ordered Cd0.6Zn0.4Se0.8Te0.2 (Imm2) by optB88-vdW => volume per atom 28.5 Å³/atom
AgCuHgGeS4 (I-4) by GGA-PBEsol => volume per atom 20.9 Å³/atom
AgNCO (P21/m), (001) biaxial strain, ε = +1% by LDA => volume per atom 13.7 Å³/atom [expt.: unstrained AgNCO (P21/m): volume 14.89 Å³/atom (diffraction)]
inverse perovskite La3InO, uniaxial strain ∥ [110]: +2.25% by HSE => volume per atom 26.5 Å³/atom
Ni4Ag (R-3m) by AM05 => volume per atom 11.7 Å³/atom
Sr2CaRuO6 (I4/m) by r2SCAN+D3(BJ)-ATM => volume per atom 13.4 Å³/atom
BaGaAlSe4 (P4/nbm), (001) biaxial strain, ε = -0.75% by rev-vdW-DF2 => volume per atom 29.2 Å³/atom
ordered AlSb0.75As0.25 (Pm-3m) by OFR2 => volume per atom 22.0 Å³/atom
Cu2HgSnTe4 (I-42m), +0.75% biaxial strain in the (001) plane by LDA => volume per atom 28.6 Å³/atom
ScAsO4 (P21/c) by r²SCAN => volume per atom 10.4 Å³/atom
Cd3PBrI2 (Pm), uniaxial strain ∥ [010]: +1.5% by GGA-PBEsol => volume per atom 34.4 Å³/atom
Sn11C (P3m1) by GFN1-xTB (tight binding) => volume per atom 30.4 Å³/atom